First-principles data

BLYP run on intermetallic Fe3Al in No. 194 (remark: doubtful: it includes the strain energy of another functional's geometry) finished: energy of formation = -0.18 eV per atom [measured: Fe3Al (Fm-3m): formation enthalpy -78 kJ/mol (assessed experimental data)]
DFT (LDA) run on ZnCdMgSe2S in No. 5 finished: energy of formation = -0.85 eV per atom
DFT-HSE06 run on intermetallic IrRh2Pt in No. 123 (remark: doubtful: it includes the strain energy of another functional's geometry) finished: energy of formation = -0.04 eV per atom
DFT (LDA) run on Y6AsS5 in C2/m (remark: doubtful: it includes the strain energy of another functional's geometry) finished: energy of formation = -2.16 eV per atom